{"formula": "Pt2Pd3Cu(110) surface", "sg": "No. 123", "case": "t_film = 5.8 Å", "xc": "GGA-PBEsol", "near-Fermi-level density of states (DOS, window half-width ≈ 0.2 eV) [states/eV per atom]": 1.595}
{"formula": "KBr3(001) surface", "sg": "No. 2", "case": "t_film = 21.0 Å", "xc": "HSE", "calculated direct band gap [eV]": 2.690}
{"formula": "AgZnGaS3", "sg": "Cm", "case": "(010) surface, 5.7 Å film", "xc": "r²SCAN", "calculated VBM–CBM gap [eV]": 2.22}
{"formula": "ordered Sc2AsSe0.5S0.5", "sg": "No. 10", "case": "neutral arsenic monovacancy (site 1 of 2), simulation box of 32 atoms", "xc": "r²SCAN", "mean radial displacement of the defect's first coordination shell (positive outward) [Å]": 0.104, "greatest distance moved by any host atom [Å]": 0.125}
{"formula": "ordered Sn0.5Ge0.5S0.5Se1.5", "sg": "No. 11", "xc": "HSE12s", "calculated direct band gap [eV]": 0.999}
{"formula": "1T-SnSe2", "sg": "No. 164", "xc": "HSE06+D3(BJ)", "calculated maximum gap around the Fermi energy [eV]": 1.317, "calculated energy gap between occupied and unoccupied states [eV]": 1.317, "experiment": "band gap 1.2 eV (300 K, optical absorption)"}
{"formula": "Al3B2As5(100) surface", "sg": "No. 119", "case": "t_film = 7.4 Å", "xc": "DFT-LDA", "remark": "doubtful: it includes the strain energy of another functional's geometry", "E_surf [J m⁻²]": 0.98}
{"formula": "La2Al2PbGe3", "sg": "No. 156", "xc": "GGA-PBEsol", "mass density [g/cm3]": 6.462, "mean nearest-neighbour (NN) spacing [Å]": 2.727, "a [Å]": 4.432, "c [Å]": 11.44, "average distance from Ge to its 3 nearest neighbors [Å]": 2.647, "average distance from Pb to its 3 nearest neighbors [Å]": 2.753}